Calculated properties

formula  symmetry  system  functional  remark  result  experimental value
BaNiO3  #186  (0001) in-plane biaxial strain of +1%  GGA-PBEsol  without LO-TO splitting  highest zone-center phonon frequency 638 cm⁻¹  -
TaMoCo2  Cmmm  -  r2SCAN meta-GGA  -  formation energy 0.10 eV per atom  -
V6B3C  Amm2  -  GGA-PBEsol  -  formation energy -0.73 eV per atom  -
MoIr  P4/mmm  -  PBEsol+DMFT  -  largest lasting moment of a d shell in the paramagnet 0.065 μB; largest instantaneous moment of a d shell 1.753 μB; mass enhancement of the quasiparticles 1.070  -
Y6InBiCO  #216  -  AM05  doubtful: it includes the strain energy of another functional's geometry  energy of mixing from Y6InBiO2 and Y6InBiC2 in the Fm-3m structure -23.24 meV/atom  -
FrBe2BO3F2  #155  under biaxial strain of +2% in the (0001) plane, other dimensions fixed  DD-r²SCANH  -  calculated band gap 9.89 eV  -
Nb2VAu  Ama2  on the lattice of Nb2VRh  HSE06 hybrid DFT  -  density of states within about 0.2 eV of the Fermi level 0.573 states/eV per atom; spin polarisation near the Fermi level 18.83 %; largest spin moment on one atom 1.585 μB  -
tetragonal Cu2CdGeSe4  -  +1.6% axial strain along [100] at fixed cross-section  GGA-PBEsol  -  energy relative to the unstrained cell 1.556 meV/atom; uniaxial stress, positive in tension 1.371 GPa  -
V4Cr  #166  +0.75% [11-20]/[0001] shear strain  GGA-PBEsol  -  calculated band gap 0.00 eV  -
TaW3CN3  #156  -  GGA-PBEsol  -  lowest optical phonon at the zone centre (negative if imaginary) 38.59 cm⁻¹  -
CsY2TlSe4  #187  -  GGA-PBEsol  without LO-TO splitting  highest zone-center phonon frequency 224 cm⁻¹  -
ScPd5Si  P4/mmm  -  PBEsol+SOC  -  density of states within about 0.2 eV of the Fermi level 0.181 states/eV per atom  -
Mn2AlPb  #107  -  DFT-LDA  -  volume 15.0 Å³ per atom  -
Bi3SbS4O4  #38  -  HSE06 hybrid DFT  -  mean electron effective mass 0.35 electron masses  -
Ta3Nb3As3Sb2P  #5  under an applied pressure of 6 GPa  GGA-PBEsol  -  volume 17.4 Å³ per atom  -
TiO  #189  (0001) in-plane biaxial strain of +4.5%  r2SCAN meta-GGA  -  density of states within about 0.2 eV of the Fermi level 0.133 states/eV per atom; energy relative to the unstrained cell 56.11 meV/atom; mean in-plane stress, positive in tension 18.51 GPa  -
Y2CuAu  Fm-3m  on the lattice of Y2CuGa  SCAN  -  calculated band gap 0.00 eV  -
h-BN  P63/mmc  -2.4% biaxial strain in the (0001) plane  DFT-LDA  -  volume 8.2 Å³ per atom  unstrained BN (P63/mmc): volume 9.04 Å³/atom (diffraction)
RbK3Zn2As2H2  Pm  -  r2SCAN meta-GGA  -  calculated smallest direct gap 2.100 eV  -
GaOCl  P21/m  -  r²SCAN+D3(BJ)  -  mean distance from the O site to its 3 nearest neighbours 1.898 Å  -
K2NaInI4  #10  +1.5% [010] uniaxial strain  GGA-PBEsol  -  lowest optical phonon at the zone centre (negative if imaginary) 24.93 cm⁻¹; mean electronic relative permittivity 3.828; long-wavelength refractive index (mean over directions) 1.956  -
V6WGe  #200  -  GGA-PBEsol  -  volume 13.4 Å³ per atom  -
Ga4NP2As  R3m  -  GFN1-xTB (tight binding)  -  lowest optical phonon at the zone centre (negative if imaginary) 46.67 cm⁻¹  -
ordered TlInBr2.5Cl0.5  #1  -  r2SCAN meta-GGA  -  volume 35.8 Å³ per atom  -